r2SCAN predicts that the 119Sn Mössbauer spectrum of Sr3PtSn2 (Pnma) has a mean isomer shift against CaSnO3 or SnO2 of 1.95 mm/s.

r2SCAN gives NbCoIr (P6_3/mmc, #194) a mean spins with what they induce (Co) of 0.85 μB.

r²SCAN+rVV10 predicts that Cs4SnGe3Br12 (Im-3m) has a distance to the next valence band of 1.95 eV.

r2SCAN predicts that TaAu5 (P-62m, #189) has a nearest neighbours (Au–Au) of 2.75 Å and a nearest neighbours (Ta–Au) of 2.86 Å.

r2SCAN predicts that Sc2TiAl3 (P6_3/mmc, #194) has a mean Bader charge (Sc) of 1.40 e, a mean Bader charge (Ti) of 0.48 e and a mean Bader charge (Al) of -1.09 e.

r²SCAN+U gives K3CaCr2O8H (C2/m, #12) an electron density of states mass of 9.8 m_e, an effective density of conduction states at 300 K of 7.7e+20 per cm³, a distance to the next conduction band of its spin of 0.02 eV, a hole mass of 23 m_e, a hole density of states mass of 16 m_e and an effective density of valence states at 300 K of 1.6e+21 per cm³.

r²SCAN shifted to the HSE06 gap predicts that RbCN3O6 (P2_1/c, #14) has an onset of direct absorption at 1 per μm of 3.65 eV, a calculated onset above band gap of 0.01 eV, an onset of direct absorption at 10 per μm of 3.65 eV, a direct absorption at 589 nm of 0.00 per μm and an efficiency of an ideal solar cell 0.5 μm thick by direct absorption of 0.7 %.

r2SCAN predicts that Hf6Co2N (P21/c) has a states at Fermi level with spin-orbit coupling of 0.78 per eV per atom and a cohesive energy with spin-orbit coupling of 6.17 eV/atom.

r2SCAN gives La2HfFe9 (R-3m, #166) a nearest neighbours (Fe–Fe) of 2.45 Å, a nearest neighbours (Hf–Fe) of 2.92 Å and a nearest neighbours (La–Fe) of 2.99 Å.

r²SCAN+rVV10 gives C24H22CuN4O4 (P-1) a net moment of 0.02 μB per atom.

r2SCAN predicts that rocksalt tin monosulfide has a bulk modulus of 58 GPa. In experiments on SnS (Pnma), the bulk modulus is 36.6 GPa (synchrotron powder XRD under pressure).

r2SCAN predicts that NiIrPt (P4mm, #99) has a states at the Fermi level of 0.75 per eV per atom.

r²SCAN+U+rVV10 shifted to the HSE06 gap gives FrVCl3 (P63/mmc) a refractive index at 589 nm (across c) of 1.78 and a refractive index at 589 nm (along c) of 1.84.

r2SCAN gives CaLa3Ag2 (Pmc21) an energy of formation of -0.18 eV per atom.

r²SCAN+rVV10 shifted to the HSE06 gap gives low-temperature trithallium lead pentabromide a refractive index at long wavelengths of 2.31, an electronic permittivity of 5.36, a refractive index at 589 nm of 2.45, a birefringence at long wavelengths of 0.019, a birefringence at 589 nm of 0.025 and a Abbe number of 13.

r2SCAN gives La2Ag5Al3 (P-4m2) an interband ε2 (0.5 eV) of 62, an interband ε2 (0.75 eV) of 49, an interband ε2 (1 eV) of 36, an interband ε2 (1.25 eV) of 31, an interband ε2 (1.5 eV) of 26 and an interband ε2 (2 eV) of 15.

r2SCAN gives Cu3AuZn4 (P4/mmm, #123) (remark: metallic, and in good metals electrons carry most of the heat) a bulk over shear modulus of 3.96, a longitudinal sound speed of 4.21 km/s, a transverse sound speed of 1.83 km/s, a mean sound speed of 2.07 km/s, a Debye temperature of 260 K and a minimum lattice thermal conductivity of 0.78 W/(m K).

r2SCAN gives HfZrBi (P4/nmm, #129) an electrons per atom (filled shells, Hf 5d) of 3.3, a band centre from the Fermi level (filled shells, Hf 5d) of -1.78 eV, an electrons per atom (filled shells, Zr 4d) of 3.2, a band centre from the Fermi level (filled shells, Zr 4d) of -1.97 eV, an electrons per atom (filled shells, Bi 6s) of 1.5 and a band centre from the Fermi level (filled shells, Bi 6s) of -12.09 eV.

r²SCAN+rVV10 gives Rb2AgCl3 (Pnma) a shear modulus of 9.2 GPa, a Young's modulus of 24.0 GPa, a Poisson ratio of 0.31, a density of 3.60 g/cm³, a hydrostatic bulk modulus of 20.9 GPa and a universal anisotropy index of 0.38. As measured, it has a bulk modulus of 19.5 GPa (single crystal, 293 K, single-crystal X-ray diffraction in a diamond anvil cell).

r2SCAN gives LaRhIn (P-62m, #189) a shear modulus of 25.2 GPa, a Young's modulus of 69.1 GPa, a Poisson ratio of 0.37, a density of 8.49 g/cm³, a hydrostatic bulk modulus of 90.3 GPa and a universal anisotropy index of 0.76.

r2SCAN gives Pd6Cu5Zn (Cmmm) an absorption of a small sphere in water (400 to 700 nm) of 19 μm²/μm³ and an absorption of a small sphere in water (700 to 1350 nm) of 5.2 μm²/μm³.

r2SCAN predicts that ScHf2Sb (Cmcm) has a quadrupole coupling size (Sb) of 8.53 MHz and a highest NQR line (Sb) of 2.56 MHz.

HSE06 predicts that HoAl3Cl12 (P3_112, #151) (remark: 4f levels left out) has a calculated band gap of 5.76 eV.

r2SCAN predicts that BaMn2PN (Cmcm, #63) has a mean Bader charge (Ba) of 1.33 e, a mean Bader charge (Mn) of 0.97 e, a mean Bader charge (P) of -1.63 e and a mean Bader charge (N) of -1.63 e.